Calculated properties

monoclinic AlNbO4 (C2/m) | r²SCAN (remark: doubtful) | orientationally averaged effective hole mass (harmonic average) 2.954 m_0
trigonal VNbI6 (P-31m), uniaxial strain ε = +0.75% along [11-20] | r2SCAN+D3(BJ) | unit-cell edge length c 6.514 Å | mass density 5.186 g/cm3 | avg. NN distance rNN 2.801 Å | smallest first-neighbour distance of niobium 2.799 Å | distance from Nb to its farthest first-shell neighbor 2.800 Å | mean transverse normal strain -0.111 %
rhombohedral BiAlMg2O6 (R3), +1.6% biaxial (0001) strain at constant perpendicular cell length | r²SCAN | conduction-band effective mass 0.42 m_0
cubic Ti3GeO (Pm-3m) | r²SCAN | elastic tensor component C44 59.69 GPa | maximum local spin moment 0.638 μB | polycrystalline Poisson's ratio ν (Hill average) 0.297 | longitudinal wave velocity of the polycrystalline aggregate 6.708 km s⁻¹ | polycrystalline shear wave velocity 3.602 km s⁻¹ | Debye temperature derived from elastic moduli 500.2 K
tetragonal Ga3PAs2 (I-4m2) | r²SCAN | atomic volume 21.9 A^3/atom
RhAgP2O8 (C2/m) | MACE-MPA-0 (machine-learned potential) (remark: without LO-TO splitting) | highest optical phonon frequency at Γ 946 cm-1
double perovskite TaLaCa2O6 | MACE-MPA-0 (machine-learned potential) | formation energy from the elements -3.29 eV per atom
Sn2GeN (P63/mmc) | MACE-MPA-0 (machine-learned potential) (remark: without LO-TO splitting) | highest optical phonon frequency at Γ 165 cm-1
Cu2ZrS3 (P21/m) | rVV10 | calculated minimum vertical band gap 0.565 eV
tetragonal Pd7Mo (I4/mmm), biaxially strained by -2.25% in the (100) plane | PET-MAD-S 1.6 (machine-learned potential) | ΔE vs. the undeformed cell 11.06 meV per atom | avg. in-plane stress (+ = tension) -5.633 GPa
monoclinic cadmium metasilicate, uniaxial strain ε = -2% along [010] | PBEsol | ΔE vs. the undeformed cell 2.604 meV per atom | σ_uniaxial (tensile > 0) -3.263 GPa
rhombohedral GaInMgSiO6 (R3) | HSE06 | formation energy from the elements -2.30 eV per atom
rhombohedral Al4HgAs4Se (R3m) | SCAN (remark: doubtful: it includes the strain energy of another functional's geometry) | formation energy from the elements -0.53 eV per atom
Rb4AuI2Cl (P-1) | TM (remark: doubtful: it includes the strain energy of another functional's geometry) | formation energy from the elements -1.32 eV per atom
monoclinic CdLi4N2 (C2/m), biaxially strained by -1.2% in the (0001) plane | r²SCAN | E_onset (α = 10 μm⁻¹) 2.218 eV | power reflection coefficient at 589 nm 28.85 % | 589 nm refractive index 3.294 | 193 nm refractive index 1.374 | 193 nm extinction coefficient 1.146
cubic hafnium (Im-3m) | BEEF-vdW | electronic DOS in a window of about ±0.2 eV centered on the Fermi energy 1.933 states/eV per atom | average Fermi velocity 3.847 10⁵ m/s
rhombohedral Ag3Ca4Ge (R-3m) | r²SCAN | electronic DOS in a window of about ±0.2 eV centered on the Fermi energy 0.417 states/eV per atom
cubic cadmium telluride (Pm-3m) | r²SCAN | atomic volume 26.8 A^3/atom; vs experiment: CdTe (F-43m): volume 34.01 Å³/atom (diffraction)
rhombohedral AgPt (R-3m), +1% biaxial (0001) strain at constant perpendicular cell length | r²SCAN | electronic DOS in a window of about ±0.2 eV centered on the Fermi energy 0.657 states/eV per atom | average Fermi velocity 5.518 10⁵ m/s | ΔE vs. the undeformed cell 4.086 meV per atom | avg. in-plane stress (+ = tension) 3.975 GPa
tetragonal CuCo2Ru2 (I4mm) | PET-OMat-S (machine-learned potential) | elastic tensor component C44 143.8 GPa | polycrystalline Poisson's ratio ν (Hill average) 0.275 | longitudinal wave velocity of the polycrystalline aggregate 5.686 km s⁻¹ | polycrystalline shear wave velocity 3.166 km s⁻¹ | Debye temperature derived from elastic moduli 456.1 K
rhombohedral Mn4V3Ge (R-3m) | MACE-MPA-0 (machine-learned potential) | atomic volume 12.0 A^3/atom
TiV2CrC4 (R3m), +0.75% biaxial strain in the (0001) plane | PET-OMat-S (machine-learned potential) | ΔE vs. the undeformed cell 1.705 meV per atom | avg. in-plane stress (+ = tension) 3.939 GPa
orthorhombic In4PdCa (Cmcm) | BEEF-vdW | electronic DOS in a window of about ±0.4 eV centered on the Fermi energy 0.383 states/eV per atom
orthorhombic BiBa2Li2Sb (Imma) | B1WC | calculated bandgap energy 0.92 eV
orthorhombic Hg4SSeTe2 (Fmm2) | r²SCAN | atomic volume 31.6 A^3/atom
tetragonal Al3Ir2Nb (P4/mmm), cell parameters taken from NbNi2Al3 | PET-OMat-S (machine-learned potential) | VRH shear modulus G 133.1 GPa | VRH Young's modulus 343.4 GPa | elastic tensor component C11 487.9 GPa | elastic tensor component C12 157.3 GPa | elastic tensor component C13 205.4 GPa | elastic tensor component C33 356.3 GPa
tetragonal RhTa4 (I4/m), biaxially strained by -1.5% in the (001) plane | r²SCAN | electronic DOS in a window of about ±0.2 eV centered on the Fermi energy 0.640 states/eV per atom | ΔE vs. the undeformed cell 7.561 meV per atom | avg. in-plane stress (+ = tension) -4.733 GPa
tetragonal Al2Zn5Ca2 (P4/mmm) | LDA (remark: doubtful) | electronic DOS in a window of about ±0.2 eV centered on the Fermi energy 0.403 states/eV per atom
cubic palladium monogermanide (F-43m) | PBEsol | formation energy from the elements 0.04 eV per atom
monoclinic fergusonite lutetium niobate, uniaxial strain ε = -2% along [010] | HSE06+BSE (remark: doubtful) | binding energy of the lowest zero-momentum exciton 0.846 eV | lowest dipole-allowed exciton energy 4.943 eV | refractive index n at 589 nm with electron-hole interaction 2.250
Sr6SnO8 (Fm-3m) | PBEsol | low-frequency dielectric constant 13.2
tetragonal In2CdGeAs4 (I-42m) | MACE-MPA-0 (machine-learned potential) (remark: without LO-TO splitting) | highest optical phonon frequency at Γ 227 cm-1